First-principles data

Experiment gives EuC2 (C2/c) a saturation moment per atom of 2.233 μB (ceramic, 2.5 K, vibrating sample magnetometry up to 14 T). At the PBEsol level, EuC₂ [I4/mmm, No. 139] shows a net spin moment of 2.24 μ_B/atom.

Experiment gives MnFe2Si (Fm-3m) a saturation moment per atom of 0.65 μB (magnetization). According to r²SCAN, MnFe2Si [Fm-3m] has a net spin moment of 0.75 μ_B/atom.

At the LDA level, BiRuPb₂O₆ (001) [P2₁/c, No. 14] (12.5 Å thick) (remark: not the ground state) shows a net spin moment of 0.21 μ_B/atom.

According to HSE12s, MnTaGe (10-10) [P-62m, No. 189] (22.2 Å thick) (remark: doubtful: the result may owe much to the strain of another method's geometry) has a net spin moment of 1.03 μ_B/atom.

At the PBEsol level, MnLaSbO₆ (11-20) [P312, No. 149] (5.1 Å thick) shows a net spin moment of 0.33 μ_B/atom.

At the r²SCAN level, CuNi (100) [Pnma, No. 62] (3.5 Å thick) shows a net spin moment of 0.38 μ_B/atom.

At the PBEsol level, Al₂FeMn₃B₄ [Cm, No. 8] shows a net spin moment of 0.27 μ_B/atom.

According to HSE06, Co₅Zr₄Sc (110) [P4/mmm, No. 123] (8.9 Å thick) has a net spin moment of 0.35 μ_B/atom.